Simulation summary

Formula  Space group  Functional  Remark  Volume [Å³ per atom]  measured
MgZn2-type GdRu2  -  MACE-MPA-0 (a learned potential that was trained on PBE), at its own relaxed structure and not DFT's  -  18.1  -
Ba  Im-3m  PBEsol, at 300 K with vibrations, on the crystal relaxed again in that  -  59.1  volume 62.50 Å³/atom (5 K, diffraction)
YSAG (Y3Sc2Al3O12)  -  r2SCAN0  -  11.6  volume 11.55 Å³/atom (diffraction)
Cs3Sb2Br9  P-3m1  r²SCAN  -  38.5  volume 37.80 Å³/atom (diffraction)
C15 LaPt2  Fd-3m  RPBE  -  20.7  volume 19.63 Å³/atom (diffraction)
6H-B phase of Ba3NiSb2O9  -  r2SCAN0  -  13.7  volume 14.15 Å³/atom (diffraction)
PbFe12O19  P63/mmc  r2SCAN+D3  D3 may have made this false  10.6  volume 10.44 Å³/atom (diffraction)
MoF5  C2/m  optB88-vdW  -  14.1  volume 14.65 Å³/atom (diffraction)
I6 Te1 Tl2  P2_1/c  HSE06+D3  -  38.3  volume 40.12 Å³/atom (diffraction)
Eu1 Mn1 O3  Pnma  RPBE  -  11.8  volume 11.67 Å³/atom (diffraction)
NiCr2O4  Fd-3m  HSE06+D3  D3 may have made this false  10.2  volume 10.24 Å³/atom (302 K, diffraction)
CaMn2O4  Pbcm  AM05  -  10.7  volume 10.64 Å³/atom (2 K, diffraction)
γ-Ag2WO4  -  HSE  -  15.0  -
B-type Sm2O3  -  optB88-vdW  -  15.1  volume 14.97 Å³/atom (diffraction)
D022 TaAl3  -  r²SCAN  -  15.6  volume 15.75 Å³/atom (293 K, diffraction)
chrysoberyl (BeAl2O4)  -  GGA-PBEsol  -  8.2  volume 8.12 Å³/atom (298 K, diffraction)